Calculated properties

With DFT-HSE06, we obtain for orthorhombic lanthanum orthotantalate a calculated largest Eg near the Fermi energy of 4.869 eV and a calculated energy gap between occupied and unoccupied states of 4.869 eV.
Measurements on Ga5PAs4 (alloy, F-43m) find a band gap of 1.62 eV (300 K). With DFT (LDA), we obtain for Ga5PAs4 (Cm) a calculated largest Eg near the Fermi energy of 0.553 eV and a calculated energy gap between occupied and unoccupied states of 0.553 eV.
As measured, InGaZnO4 (R-3m) has a band gap of 3.5 eV (single crystal). With DFT-HSE06, we obtain for indium gallium zinc oxide (Imma) a calculated largest Eg near the Fermi energy of 3.390 eV and a calculated energy gap between occupied and unoccupied states of 3.390 eV.
Calculations on SrAg4PbO4 (C2) with HSE06@PBE yield a calculated largest Eg near the Fermi energy of 2.952 eV and a calculated energy gap between occupied and unoccupied states of 2.952 eV.
With WC, we obtain for PbBi2SnO6 (R3) a calculated largest Eg near the Fermi energy of 2.014 eV and a calculated energy gap between occupied and unoccupied states of 2.014 eV.
Calculations on neutral V_{Cs} in CsGaS2-mC16 (C2/c) (32-atom cell) with DFT-PBEsol yield a calculated largest Eg near the Fermi energy of 3.164 eV and a calculated energy gap between occupied and unoccupied states of 0.000 eV.
Experiment gives undoped C (phase not stated) a band gap of 5.47 eV (300 K). With PBE0@PBE, we obtain for O_{C} in rhombohedral graphite (carbon) (1 in 32) (remark: doubtful) a calculated largest Eg near the Fermi energy of 1.395 eV.
With DFT-PBE, we obtain for Al_{In} in InScZnO4 (R3m) (1 in 4) a calculated largest Eg near the Fermi energy of 1.996 eV and a calculated energy gap between occupied and unoccupied states of 1.996 eV.